Compound	Symmetry	Theory	E_f [eV atom⁻¹]	experiment
KYO2	R-3m	r²SCAN	-3.02	-
Na2LiNdBi2	P3m1	r2SCAN+rVV10	-0.74	-
BaSn2Bi	Cmcm, no. 63	r²SCAN	-0.47	-
KSrAs	P-6m2, no. 187	HSE06	-0.60	-
La3Ir2HgC2	Pmmm, no. 47	r2SCAN+rVV10	-0.61	-
MgSn2P2	R-3m, no. 166	HSE06+D3	-0.29	-
LaNi2B2C2	I4/mmm, no. 139	GGA-PBE	-0.23	-
TlPbBi	P-6m2, no. 187	r²SCAN	-0.01	-
WReRuAl	F-43m, no. 216	r²SCAN	-0.33	-
ordered In0.5Al0.5Cl2	I41/a, no. 88	HSE06+D3	-1.53	-
TiZnAl2	I-4m2, no. 119	r²SCAN	-0.29	TiZnAl2 (alloy, Pm-3m): formation enthalpy -140 kJ/mol, or -0.3628 eV/atom (300 K, direct drop calorimetry)
ferruccite (NaBF4)	Cmcm	r2SCAN+rVV10	-3.21	formation enthalpy -1843 kJ/mol (298 K, reaction calorimetry)
MgSc3O4	Pm-3m	r²SCAN	-2.98	-
Li4BeP2	P-4m2, no. 115	HSE06	-0.57	-
rhodium monotelluride	Pm-3m, no. 221	GGA-PBEsol	-0.01	-
Tl4AgTe2I	I4/mcm, no. 140	r2SCAN+rVV10	-0.34	-
HfGe2Te5	Cmcm, no. 63	r2SCAN+rVV10	-0.38	-
Rb3NbO4	Pmn21, no. 31	r²SCAN	-2.34	-
Tl2Pd5Se6	R-3m, no. 166	r²SCAN	-0.42	-
Mg3Hg2Cd	Pmma, no. 51	r²SCAN	-0.19	-
Tl2NiMnO6	P21/m	r2SCAN+U	-1.22	-
Sr2BiTaO6	Cmc21, no. 36	r²SCAN	-2.74	-
Li8GeO6	R-3, no. 148	HSE06	-1.92	-
HgSb2	P-3m1	GGA-PBEsol	0.03	-